Calculated properties

| Compound | Symmetry | Case | expt. | Functional | Remark | Result |
|---|---|---|---|---|---|---|
| PdTeSe | P3m1 | neutral Te vacancy, 27-atom cell | - | GGA-PBEsol | - | mean outward relaxation of the nearest neighbours around the defect 0.001 Å; largest host-atom relaxation distance 0.086 Å |
| (100)-oriented NiCoSi4 surface | C2/m | 12.3 Å thin film | - | r²SCAN | - | electron work function 5.0 eV |
| Janus SnSSe | P3m1 | 2D slab, thickness of 3 layers | SnSSe (alloy, P-3m1): band gap 1.59 eV (nanostructure, diffuse reflectance) | PBE+D3 | - | calculated energy gap 0.6 eV |
| Fe | Fm-3m | (111) surface, 5.9 Å film | Fe (α (bcc), Im-3m): mean surface energy 2.2 J/m² | GGA-PBE | doubtful | specific surface energy 2.7 J m-2 |
| Mo3WS5Se3 | P3m1 | neutral S-on-Se antisite (site 2 of 3), 36-atom cell, from the pure elements | - | LDA | doubtful: it includes the strain energy of another functional's geometry | E_form -0.9 eV |
| Fe5Ni | Cmmm | - | - | EAM (force field) | - | GH 57.95 GPa; E_Hill 157.2 GPa |
| (010)-oriented SnNb2S surface | Imm2 | 5.3 Å thin film | - | GGA-PBEsol | - | electronic DOS in a window of about ±0.2 eV centered on the Fermi energy 1.047 states/eV per atom |
| CrOCl | Pmmn | 2D slab, layer number N = 1 | - | PBEsol+U | - | largest local spin magnetic moment μ_spin 3.011 Bohr magnetons |
| Zn2HgBeSe2Te2 | Pmm2 | - | - | PET-OMat-S+D3(BJ) (machine-learned potential) | - | V/N 25 A^3/atom |
| AlGa2Sb3 | I-4m2 | point defect V_Al^0, -1% biaxial strain in the (001) plane, 30-atom supercell | - | GGA-PBEsol | - | mean outward relaxation of the nearest neighbours around the defect -0.375 Å; largest host-atom relaxation distance 0.386 Å |
| YFe2Si2 | I4/mmm | Sb substituting for Si, 1 in 10 | - | GGA-PBEsol | - | substitution energy E_sub 1.3 eV |
| Al2SeS | - | 2D slab | - | HSE06@PBE | doubtful | E_vac − E_CBM 3.7 eV |
| (001)-oriented B1 ZrN surface | - | 11.4 Å thin film | - | GGA-PBE | - | electronic DOS in a window of about ±0.2 eV centered on the Fermi energy 0.346 states/eV per atom |
| HfTiCN | R3m | point defect V_N^0, 28-atom host supercell, chemical potentials taken from the elemental phases | - | PET-OMat-S (machine-learned potential) | - | E_form 3.0 eV |
| Fe3Mn3Ge2 | Amm2 | point defect C_i^0, periodic cell with 32 atoms | - | GGA-PBE | - | largest host-atom relaxation distance 0.140 Å |
| (100)-oriented NbTaN2 surface | Imm2 | 5.9 Å thin film | - | GGA-PBEsol | - | specific surface energy 3.3 J m-2 |